- orthorhombic AlNbO4 [Pnc2]: PET-OMAD-S (machine-learned potential) lowest optical phonon frequency at Γ (imaginary shown as negative) 135.2 cm⁻¹, direction-averaged lattice contribution to the thermal conductivity at 300 K 6.094 W/mK, orientation-averaged phonon thermal conductivity at 300 K for isotopically pure material 6.096 W/mK; vs experiment: AlNbO4 (C2/m): thermal conductivity 2 W/(m K) (polycrystal, 90.6% dense, 298 K, laser flash with DSC heat capacity)
- MnPd2In [Fm-3m], +1.5% biaxial strain in the (001) plane: WC DOS near E_F (about ±0.2 eV) 0.498 states/eV per atom, Fermi velocity averaged over the Fermi surface 6.809 10⁵ m/s, DOS spin polarization near E_F -24.09 %, largest local magnetic moment (spin contribution) 3.973 μ_B; vs experiment: unstrained MnPd2In (Fm-3m): ordered moment 4.3 μB (powder, for Mn, neutron diffraction)
- BaAg2Te2 [P-3m1]: r2SCAN meta-GGA E_form -0.9 eV/atom
- trigonal MnSb2O6 [P-31m]: DFT-LDA theoretical band gap 0.0 eV; vs experiment: MnSb2O6 (P321): band gap 1.78 eV (nanostructure, photoacoustic spectroscopy)
- monoclinic C2H3CuClN [P21/m]: rVV10 theoretical minimum direct energy gap 2.619 eV
- AgHg2GaTe4 [I-42m]: PET-OMAD-S+D3(BJ) (machine-learned potential) (remark: without LO-TO splitting) highest phonon wavenumber at q = 0 (without LO–TO splitting) 205 cm⁻¹
- monoclinic AuTlBr4 [C2/m], -0.75% biaxial strain in the (010) plane: r2SCAN+rVV10 theoretical minimum direct energy gap 0.971 eV
- tetragonal CuO [P42/mmc], -1.6% uniaxial strain along [100]: r2SCAN meta-GGA DOS near E_F (about ±0.2 eV) 0.559 states/eV per atom, Fermi velocity averaged over the Fermi surface 2.927 10⁵ m/s, strain energy 1.511 meV atom⁻¹, uniaxial stress (tension positive) -2.780 GPa
- tetragonal Ta3W3N4 [P4mm]: DFT (PBEsol) lowest optical phonon frequency at Γ (imaginary shown as negative) 74.61 cm⁻¹
- YAu2Al2 [I4/mmm]: PET-MAD-S 1.6 (machine-learned potential) shear modulus (VRH average) 29.35 GPa, E_Hill 80.65 GPa, C11 138.7 GPa, C12 72.25 GPa, C13 102.2 GPa, C33 140.7 GPa
- tetragonal BaIn2O2 [I41/amd], on the lattice of BaAu2O2: DFT (PBEsol) theoretical band gap 0.0 eV
- rhombohedral Ca2Pd3Si [R-3m]: optPBE-vdW volume 19 Å³/atom